DFT results

MACE-MPA-0 (machine-learned potential) run on Zr2InN in P63/mmc finished: volume = 17.5 Å³/atom
GGA-PBEsol run on Si4CGe3 in Amm2, -1.6% uniaxial strain along [010] finished: longest distance from Si to its first shell of neighbours = 2.307 Å, mean transverse strain = 0.407 %
vdW-DF run on Ni3Pd in R-3m finished: net moment = 0.56 μB/atom; vs measured: Ni0.75Pd0.25 (alloy, Fm-3m): saturation moment per atom 0.59 μB
r2SCAN meta-GGA run on AlHf4N3 in P6_3/mmc, under biaxial strain of +0.5% in the (0001) plane finished: density of states within about 0.4 eV of the Fermi level = 0.230 states/eV per atom
MS2 run on rutile SnO2 in P42/mnm finished: volume = 12.1 Å³/atom; vs measured: volume 11.91 Å³/atom (diffraction)
GGA-PBE run on Ni3Co3MoTa in Pm, under biaxial strain of -0.75% in the (001) plane finished: volume = 11.8 Å³/atom
GGA-PBEsol run on AgRbI2 in P-3m1 finished: theoretical smallest direct gap = 2.105 eV
GLLB-SC run on Al3PAs2 in P3m1 finished: mean electron mass = 0.34 m_e
Stillinger-Weber (force field) run on ordered WSe1.5Te0.5, two-dimensional crystal, in-plane uniaxial ε = -3%, ⊥ shortest lattice translation finished: energy relative to the unstrained cell = 10.56 meV/atom, uniaxial stress, positive in tension = -3.502 N/m
GGA-PBE run on PbCaZr2O6 in P4/mmm (remark: doubtful) finished: mean electron mass = 0.70 m_e
r2SCAN meta-GGA run on Sn2HfPb3O9 in Cmmm finished: energy of formation = -2.01 eV/atom
GGA-PBEsol run on ordered FeSn0.5Si0.5 in P-6m2, cell parameters taken from Fe2GeSi finished: density of states within about 0.4 eV of the Fermi level = 0.801 states/eV per atom, spin polarisation near the Fermi level = -60.49 %, largest spin moment on one atom = 1.111 μB
GGA-PBE run on NiCo4Rh2 in Imm2, under biaxial strain of -1.6% in the (100) plane finished: volume = 11.7 Å³/atom
GGA-PBEsol run on Hf3Sn3N8 in R3 (remark: doubtful) finished: static permittivity = 15.4
r²SCAN+rVV10 run on ReMoS4 in P-6m2 finished: density of states within about 0.2 eV of the Fermi level = 0.547 states/eV per atom
DFT-LDA run on ZnSnPbTe3 in P3m1 (remark: doubtful) finished: density of states within about 0.2 eV of the Fermi level = 0.133 states/eV per atom
GGA-PBE run on Co3Ti3Ge2Si in P-6, under biaxial strain of -1.5% in the (10-10) plane finished: net moment = 0.08 μB/atom
PBE+U run on layered MnLi2O3 in C2/m, uniaxial [010] strain of -0.8% finished: largest spin moment on one atom = 2.915 μB; vs measured: unstrained MnLi2O3 (monoclinic layered honeycomb, C2/m): ordered moment 2.29 μB (single crystal, for Mn, 10 K, single-crystal neutron diffraction)
GGA-PBEsol run on Sn4Pb in I-4m2 (remark: doubtful) finished: density of states within about 0.2 eV of the Fermi level = 0.130 states/eV per atom
GGA-PBEsol run on Ti2GeO6 in C222 finished: density = 2.607 g/cm³, mean distance to the nearest neighbour = 1.768 Å, lattice constant a = 5.648 Å, lattice constant b = 9.675 Å, lattice constant c = 6.162 Å, mean distance from the Ti site to its 4 nearest neighbours = 1.800 Å
PBE+D3(BJ) run on Ga5Al3Se8 in P3m1, +2% biaxial strain in the (0001) plane finished: lowest optical phonon at the zone centre (negative if imaginary) = 13.65 cm⁻¹
GGA-PBEsol run on VTaO5 in P2/m (remark: doubtful: it relaxed to a cell whose proportions differ from the given one's by over 8%) finished: theoretical band gap = 0.96 eV
HSE06@PBE run on Al2GaN3 in Cm, under biaxial strain of +1% in the (001) plane finished: theoretical smallest direct gap = 4.329 eV; vs measured: Al2GaN3 (alloy, P63mc): band gap 4.87 eV (film, optical transmittance and reflectance)
PET-OMat-S (machine-learned potential) run on Ba3B2As4 in P2_12_12_1 finished: energy of formation = -0.58 eV/atom